Pd2Ni3Sb6 (space group P-3m1, no. 164) by DFT-r2SCAN => ΔEf -0.28 eV/atom
Ga2Ni2Ge (space group P-3m1, no. 164), (01-11)-oriented surface by RPBE => RPBE ΔE_ads(*C) 3.83 eV, RPBE-calculated adsorption energy E_ads for CH3 0.52 eV, DFT-RPBE adsorption energy of atomic carbon minus that of CH3 3.30 eV
Cu4Br3Cl (space group P-43m) by r2SCAN+rVV10 => ΔEf -0.37 eV/atom
WB2P4 (space group P6_3mc, no. 186) by DFT-r2SCAN => calculated Eg 0.00 eV
Al5CuHf2 (space group P4/mmm, no. 123) by DFT-r2SCAN => total magnetic moment per atom 0.00 μB per atom
C49 ZrSi2 by DFT-r2SCAN => cell volume per atom 16.8 Å3/atom; vs measured: volume = 16.79 Å³/atom (diffraction)
AlLaF6 (space group R-3, no. 148), (11-20)-oriented surface by DD-RSH-CAM, with the vacuum from r2SCAN+rVV10 => DD-RSH-CAM ionization potential 13.50 eV, EA (DD-RSH-CAM) 0.22 eV
PdSrH (space group Cmcm, no. 63) by DFT-r2SCAN => ΔEf -0.54 eV/atom
GaAs, doped with 10^19.12 cm⁻³ Zn, grown at 1000 °C with anion share 0.48 by our DFT code (r2SCAN) (remark: in holes, at the solubility limit) => log10 doping limit (cm⁻³) 20.74
Mn8Sr8O21 (space group P2/m, no. 10) by r2SCAN+U => total magnetic moment per atom 0.00 μB per atom
Ga3CuLu (space group I4mm, no. 107) by DFT-r2SCAN => ΔEf -0.46 eV/atom
35 nm of Si with 2.35×10²⁰ cm⁻³ P on 7×10¹⁷ cm⁻³ B, after 0.001 s at 1210 °C by VASP (r2SCAN) with the Fermi model => R_□ 171 Ω/sq, electrically active surface concentration 21.8 10¹⁹ cm⁻³
N-doped GaSe (10^17.6 cm⁻³) grown at 900 °C with an anion share of 1 by VASP (PBEsol with hybrid band edges) => log10 of the hole concentration in cm⁻³ 13.41, dopant supersaturation 0.713 eV
Ac2PoO2 (space group I4/mmm, no. 139) by r2SCAN+rVV10 => cell volume per atom 25.1 Å3/atom
Ga2NiCe (space group Cmcm, no. 63) by DFT-r2SCAN => ρ 7.43 g/cc, E_compound − E_competing phases 6 meV/atom, cohesive energy 4.21 eV/atom, electronic DOS g(EF) 1.03 per eV per atom
Zr2Hf (space group C2/m, no. 12), (20-3)-oriented surface by DFT-r2SCAN => surface energy σ 1.94 J m-2
CaMgSiS4 (space group Pnma) by an estimate of Eu²⁺'s light (r2SCAN+U ΔSCF and a learned potential's force constants) => estimated Eu²⁺ Stokes shift 0.27 eV, estimated Eu²⁺ emission bandwidth at 300 K 209 meV
Si: the Si(001) surface with 1 B, 2 P and 2 H added, and 2 Si removed, structure 712e75 by our DFT code (PBEsol) => E − E_initial -2.19 eV
BeZrSi (space group P6_3/mmc, no. 194) by r2SCAN+rVV10 => ΔEf -0.80 eV/atom
NaBO2 (space group I-42d, no. 122) by a calculation of Eu²⁺'s light (r2SCAN+U ΔSCF and a learned potential's force constants) => full width at half maximum of Eu2+ emission (300 K) 165 meV
Co2AcGe2 (space group I4/mmm, no. 139) by DFT-r2SCAN => ρ 8.76 g/cc, E_compound − E_competing phases -11 meV/atom, cohesive energy 4.61 eV/atom, electronic DOS g(EF) 0.57 per eV per atom
SiO2: α-quartz with 1 N and 2 H added, and 1 O removed, structure f7ede6 by our DFT code (PBEsol) => E − E_initial -0.48 eV
Al2Sr2O5 (space group Ima2, no. 46) by DFT-r2SCAN => ρ 4.59 g/cc, E_compound − E_competing phases 51 meV/atom, cohesive energy 5.99 eV/atom
GaN with 35% AlN, doped with 10^18 cm⁻³ Zn, grown at 1050 °C with anion share 0.98 by our DFT code (r2SCAN) => electronic chemical potential μe at T = 300 K 0.235 eV
GaP, doped with 10^19 cm⁻³ Be, grown at 1000 °C with anion share 0.35 by VASP (PBEsol) => log10 of the hole concentration in cm⁻³ 19.00, base-10 logarithm of the equilibrium solubility in cm⁻³ 20.57, dopant supersaturation -0.784 eV
InLa4Te3 (space group Pm-3m, no. 221) by r2SCAN+rVV10 => cell volume per atom 34.1 Å3/atom
Mn2Ba2O5 (space group Pbam, no. 55) by r2SCAN+U => cell volume per atom 14.1 Å3/atom
NH-bridged dimer NC–Si(O)–NH–Si–CCH subjected to +1% strain by DFT-PBE => combined strain and steric hindrance energy 0.92 eV per dimer, ionization potential (IP) 5.57 eV
CsRh2Si2 (space group I4/mmm), no spin by DFT-PBE => ΔEf -0.51 eV/atom
MgLi2GeO4 (space group Pmn2_1, no. 31) by DFT-r2SCAN => total magnetic moment per atom 0.00 μB per atom
CaMgS2 (space group R-3m), Li on Mg's site by the study of a defect (r2SCAN, against HSE06's band edges, with one trapped carrier's self-interaction removed) => defect formation energy for a midgap Fermi level, minimized over the allowed atomic chemical potentials -0.31 eV
La5Tl3 (space group P63/mcm), (0001) surface, another cut by DFT-PBE => surface energy σ 0.69 J m-2